Simulation summary

crystal & space group & theory & volume [Å³ per atom] & experimental value \\
\hline
Ni3CoCaB & No. 191 & r2SCAN & 12.5 & - \\
Cs2KBi & F-43m & r2SCAN & 47.1 & - \\
Ca3MoN4 & I-42m & PBE & 17.1 & - \\
MgH2 & No. 47 & r2SCAN & 12.1 & MgH2 (P42/mnm): volume 10.27 Å³/atom (diffraction) \\
LuAlO3 & Cmcm & PBE & 10.1 & - \\
CaFe2B6 & Immm & r2SCAN & 8.9 & - \\
In4Ir3La & No. 123 & r2SCAN & 21.9 & - \\
V2LaSrO6 & No. 1 & r2SCAN+U & 11.7 & - \\
NaPd2P & R-3m & r2SCAN & 18.8 & - \\
Mg5CaAs4 & No. 164 & r2SCAN+rVV10 & 22.0 & - \\
ZnLi2Ge3 & No. 156 & r2SCAN & 17.0 & - \\
BiRb2CsF6 & No. 146 & r2SCAN & 23.3 & - \\
MoZnHgO4 & No. 216 & r2SCAN & 22.0 & - \\
Mg3Na2C6Cl8 & No. 164 & r2SCAN+rVV10 & 18.6 & - \\
Zn3EuLiO5 & No. 160 & r2SCAN & 12.5 & - \\
Na3H5O10S2 & No. 2 & PBE & 14.2 & - \\